Simulation summary

When LaB3N (#139) is calculated with HSE06, the computed band gap is 0.00 eV.

When the (111) face of copper phosphide Cu2P (#225) (slab: large) is calculated with r2SCAN, the adsorption energy of H2O by r2SCAN is -0.38 eV.

We ran HSE06 on LuTiO3 perovskite and found that its computed band gap is 2.15 eV.

We ran r2SCAN0 on PbPd7BrF15 (R3) and found that its density is 6.61 g/cm³ and its energy above competing phases is 62 meV/atom.

When Cu2CdSiS4 (#11) is calculated with r2SCAN+rVV10, the bulk modulus is 48 GPa.

We ran DD-RSH-CAM with spin-orbit coupling on LiSrCaMg2AlN4 (#11) and found that its computed band gap is 4.13 eV.

We ran r2SCAN on the thorium zirconium oxide Th3ZrO8 (#221) and found that its net magnetic moment is 0.00 μB/atom.

We ran an estimate of Ce³⁺'s light (PBEsol ΔSCF and a learned potential's force constants, scaled to measurement) on Rb4Sr2ZrNbO7N (#7) (site: Sr1) and found that its estimated energy of Ce³⁺'s 5d-4f emission is 1.95 eV.

We ran HSE06 on Cs4Rb8Cu12SbO4(AsO4)7 (#160) and found that its computed band gap is 3.24 eV.

When AgAl2PSeS (#36) is calculated with HSE06, the volume is 22.1 Å³/atom.

We ran r2SCAN on the yttrium silicide Y8Si5 (#140) (remark: the magnetic order is undecided) and found that its largest atomic moment is 0.15 μB, its magnetisation is 0.07 T, its size of the spin polarisation at Fermi level is 17 % and its lead of parallel spins over the best other order is 2 meV per magnetic atom.

When Cs2Rb2BaSrTh2O8 (#12) (carriers: holes) is calculated with HSE06, the hole mass in HSE06, in the lightest direction is 0.63 mₑ, the hole mass in HSE06, in the heaviest direction is 4.64 mₑ, the assured density-of-states mass of the holes in HSE06 is 1.71 mₑ, the complexity factor of the holes in HSE06 is 1.9, the assured complexity factor of the holes in HSE06 is 1.3 and the least vertical distance from the holes' band to the next, near its edge, in HSE06 is 0.09 eV.

We ran r2SCAN on SrCa3Ni13 intermetallic (#160) and found that its density is 6.26 g/cm³, its energy above competing phases is 93 meV/atom, its cohesive energy is 4.03 eV/atom and its states at Fermi level is 0.72 per eV per atom.

When the strontium silver vanadium oxide SrAg2V4O12 (#125) is calculated with r2SCAN, the net magnetic moment is 0.00 μB/atom.

We ran HSE06 on Ca2PtCuAs2 (P-6m2) and found that its formation energy is -1.00 eV/atom.

We ran r2SCAN on the (112) face of tetragonal WB and found that its adsorption energy of whole NH3 in r2SCAN is -1.32 eV.

When the barium copper oxide BaCu2O4 (#74) is calculated with G0W0 from r2SCAN, the computed band gap by G0W0 is 2.83 eV.

We ran PBEsol on Sc3SbO7 (C2221) and found that its computed band gap is 3.34 eV.

When the lanthanum bismuth oxide La3Bi5O12 (#217) (element: O, temperature: 1200, vacancies: 2) is calculated with PET-MAD corrected by r2SCAN, by classical dynamics (remark: from a line fitted to a curved Arrhenius plot), the activation energy of O's diffusion with 2% of its sites empty, in dynamics under a potential corrected by DFT is 1.67 eV.

We ran derived from HSE06, and from the study of self-trapping (r2SCAN+rVV10, with the carrier's self-interaction removed), with any spin-orbit correction on K2SbAsF10 (#1) and found that its computed band gap, with any spin-orbit shift, less the depth of the self-trapped hole's level is 1.27 eV.

When Ir2Be2Zn (I4/mmm) is calculated with r2SCAN, the formation energy is -0.48 eV/atom.

We ran r2SCAN on the (10-14) face of Sc2GeS (#166) and found that its work function is 4.01 eV.

We ran r2SCAN on the (13-1) face of PdPt5 intermetallic (#12) and found that its surface energy is 1.67 J/m2.

We ran r2SCAN+rVV10 on the magnesium tin antimonide MgSn2Sb2 (#36) and found that its volume is 28.5 Å³/atom.